Computed values

Al2GaN3 (Imm2), at 5 GPa by DFT-r2SCAN -> calculated electronic band gap 3.90 eV [experiment: Al2GaN3 (alloy, P63mc): band gap = 4.87 eV (film, optical transmittance and reflectance)]
Pd2Ti (Fmmm) by SOGGA -> N(E) within ~0.4 eV of EF 0.641 states/eV per atom
ordered ZnSiP0.5Sb1.5 (C2) by MACE-MPA-0 (machine-learned potential) -> minimum optical phonon frequency ω_min at the Γ point (imaginary modes negative) 59.93 cm-1
ZnRh2Sc3 (P4/mmm) by MACE-MPA-0 (machine-learned potential) -> bulk modulus 97 GPa
YInSe2 (Amm2) by DFT-PBEsol -> density 6.440 g cm⁻³, ⟨dNN⟩ 2.783 Å, length of lattice vector a 4.237 Å, b lattice parameter 3.986 Å, cell parameter along the c axis 11.04 Å, average of the 9 shortest interatomic distances from the Y site 3.047 Å
Li3SbS3Te (R3m) by DFT-PBEsol -> effective mass of electrons 0.59 m_e
GaSF (R3m), at 4 GPa by r²SCAN+D3(BJ) -> average volume per atom 17.4 A^3/atom
YZrLi2 (Fm-3m) by HISS -> N(E) within ~0.2 eV of EF 1.050 states/eV per atom, average band velocity magnitude at EF 2.966 10⁵ m/s
La2Zr2O7 (C2/m) by MACE-MPA-0 (machine-learned potential) -> average volume per atom 18.7 A^3/atom [experiment: La2Zr2O7 (Fd-3m): volume = 14.35 Å³/atom (diffraction)]
vanadium monoselenide (VSe) (P-6m2) by DFT-PBEsol -> bulk modulus 152 GPa
ordered In0.4Ga0.6N (Imm2) by DFT-r2SCAN -> formation enthalpy -0.38 eV atom⁻¹
Pt3Se4Te2 (P3m1) by r²SCAN+D3(BJ) (remark: without LO-TO splitting) -> highest optical phonon frequency at Γ 218 cm-1